DFT results

* FeRuTe2Se2 (Pm): r²SCAN+rVV10 magnetization M 0.00 μB per atom
* Ta<sub>2</sub>Hf<sub>2</sub>O<sub>9</sub> (P2/m), temperature: 300, grain: 20: HSE06 c-axis κ<sub>l</sub> at T = 300 K obtained by solving the BTE at the HSE06 level 5.67 W/(m·K)
* InCo<sub>4</sub>CuSe<sub>8</sub> (F-43m), (110) facet, no spin: r²SCAN surface energy per unit area 0.94 J/m²
* Pt<sub>3</sub>CaS<sub>4</sub> (Pm-3n): r²SCAN bulk modulus 130 GPa
* Rh<sub>3</sub>NiSr<sub>2</sub>O<sub>8</sub> (R-3m), double counting: following, bands: r2scan, kelvin: 600: r²SCAN+DMFT at 600 K change in resistivity ρ on lowering the assumed scattering rate from Γ to Γ/10 71 %
* BePt<sub>6</sub>Ir<sub>2</sub>Si<sub>3</sub> (Cmmm): r²SCAN frequency increase Δω of the highest Raman mode on a linear contraction of 1% 12.7 cm⁻¹
* CrFeO<sub>3</sub> (R32), (0001) facet: r²SCAN+U surface energy per unit area 1.59 J/m²
* Ta<sub>5</sub>RhO<sub>14</sub> (P2/c): r²SCAN+rVV10 ρ 8.78 g/cm3, energy above the convex hull of competing phases 50 meV/atom, energy of cohesion 7.18 eV atom⁻¹
* Be<sub>3</sub>PoTe<sub>2</sub> (Cmc2<sub>1</sub>): HSE06 calculated min. direct gap 2.91 eV
* Mg<sub>2</sub>BaSi<sub>2</sub>O<sub>7</sub> (Cmcm): r²SCAN cell volume per atom 14.0 Å³/atom; vs observed: Mg2BaSi2O7 (C2/c): volume = 13.19 Å³/atom (diffraction)
* Cs2NaPt3RhTe6 (R-3m), carriers: holes: PBEsol, with HSE06's band energies magnitude of the thermoelectric power α for hole doping of 10¹⁸ cm⁻³ within that model 500 μV K⁻¹, hole DOS effective mass from the HSE06 band structure 1.76 m_e
* HgI (dimercury diiodide) (P6<sub>3</sub>/mmc): HSE06+D3 cell volume per atom 35.8 Å³/atom; vs observed: HgI (I4/mmm): volume = 34.92 Å³/atom (150 K, diffraction)
* SnIn<sub>4</sub> (I4/m): r²SCAN+rVV10 magnetization M 0.00 μB per atom
* Pd<sub>4</sub>Y<sub>5</sub>La<sub>3</sub> (P4/mmm): r²SCAN maximum phonon frequency ω<sub>max</sub> at the Gamma point (no NAC) 181 cm⁻¹, lowest optical phonon frequency 25 cm⁻¹, La vibrational wavenumber (in phase with its own images) 52 cm⁻¹
* Ru<sub>4</sub>ScSi<sub>3</sub> (R-3m): r²SCAN magnetization M 0.00 μB per atom
* Al<sub>3</sub>Mg (P3m1), (10-12) facet: r²SCAN surface energy per unit area 0.85 J/m²
* Al<sub>4</sub>CuO<sub>8</sub>H<sub>3</sub> (R-3m): r²SCAN bulk modulus 188 GPa
* Pb3As2 (R-3m): vdW-DF3-opt2 ρ 8.80 g/cm3, energy above the convex hull of competing phases -15 meV/atom, DOS at the Fermi level 0.21 per eV per atom
* LaTlSe<sub>2</sub> (Fd-3m), temperature: 600, bands: hse06, carriers: holes, doping: 19: perturbation theory (r²SCAN) AMSET input high-frequency relative permittivity 7.2
* CuTe<sub>3</sub> (Im-3m): r²SCAN+rVV10 transport spin polarization (negative if minority spins dominate) 0.00 %, v<sub>F</sub> (rms) 8.87 10⁵ m/s, smallest principal value of the plasma frequency tensor 6.81 eV, ρ × λ 11.5 10⁻¹⁶ Ω m², ρλ along the best axis 11.5 10⁻¹⁶ Ω m², ρ<sub>0λ</sub> along the worst transport axis 11.5 10⁻¹⁶ Ω m²
* NiAs-type IrSn (P63/mmc): G0W0@r²SCAN τ<sub>e</sub> at 2 eV (G₀W₀) 9.8 fs, λ<sub>IMFP</sub> of electrons at an energy of 2 eV (G0W0) 9.4 nm, λ<sub>IMFP</sub> of electrons at an energy of 5 eV (G0W0) 2.8 nm, G0W0 quasiparticle lifetime of holes 2 eV below the Fermi level 5.4 fs, inelastic scattering length of holes at 2 eV in the G0W0 approximation 1.7 nm
* Cd<sub>2</sub>BiBF<sub>4</sub> (I-42d): HSE06 cell volume per atom 26.2 Å³/atom
* Pd2Si (P-62m): r²SCAN ΔE<sub>f</sub> -0.68 eV atom⁻¹; vs observed: formation enthalpy = -240 kJ/mol, or -0.828 eV/atom (298 K)
* AuNa<sub>3</sub>B<sub>3</sub>H<sub>3</sub> (Im-3): r²SCAN photon-energy span of the optically clear window above the lowest-lying plasmon mode 0.56 eV, spectral bandwidth of optical hyperbolicity 0.00 eV, C* value in CIELAB colour space 61, CIELAB lightness 59, a* 12, b* 59
* WBO3 (P63/m): r²SCAN+U ΔE<sub>f</sub> -2.05 eV atom⁻¹
* BeSiN2 (P-4m2), start: r²SCAN: GW (G0W0@r²SCAN) calculated energy gap 5.58 eV
* Nb<sub>2</sub>TiC<sub>3</sub> (C2/m): PBEsol electron-phonon-coupling-weighted log-average phonon energy 36.5 meV, defect-free London length λ<sub>L</sub> 43 nm, superconducting coherence length in the clean limit 109 nm, superconducting gap anisotropy on the Fermi surface 29 %, product λ⟨ω²⟩ of EPC constant and mean square phonon frequency 1311 meV²
* CsRu(CN)3 (I-43m): r²SCAN+rVV10 magnetization M 0.00 μB per atom
* Sc6C2O2N (P-3m1), spin-orbit: if heavy: r²SCAN lowest principal value of ρ<sub>e</sub>-ph at 300 K from r2SCAN with any correction for spin-orbit interaction 20.39 μΩ·cm, ratio of worst-direction to best-direction resistivity in r2SCAN, after any SOC correction 8.28, ρ<sub>ph</sub>(77 K) from Ziman's formula (r2SCAN, with any SOC correction) 1.22 μΩ·cm, relative increase in electron-phonon resistivity with temperature at 300 K in r²SCAN (spin-orbit correction included, if any) 0.483 % per K, Drude momentum relaxation time of electrons at 300 K in r2SCAN, with any spin-orbit coupling correction included 19.3 fs, ħω_p (r²SCAN) 2.97 eV
* Al<sub>2</sub>Ga<sub>3</sub>In<sub>3</sub>Mg<sub>8</sub>Sr<sub>4</sub>N<sub>16</sub> (Cm): r²SCAN modulus of rigidity (G) 69 GPa, Young's modulus 175 GPa
* orthorhombic perovskite bismuth indate (Pna2<sub>1</sub>): r²SCANh static k value 53.6; vs observed: BiInO3 (Pnma): static permittivity = 45 (film, impedance analyser)
* MoNS (R-3m), temperature: 300: Boltzmann equation in r²SCAN+rVV10 r²SCAN+rVV10 κ<sub>l</sub>,avg at T = 300 K 72.0 W/(m·K), mean relative phonon linewidth at 300 K (BTE, r2SCAN) 0.28 %, wave-like tunneling fraction of the lattice thermal conductivity at 300 K from the Boltzmann transport equation with r2SCAN 0.07 %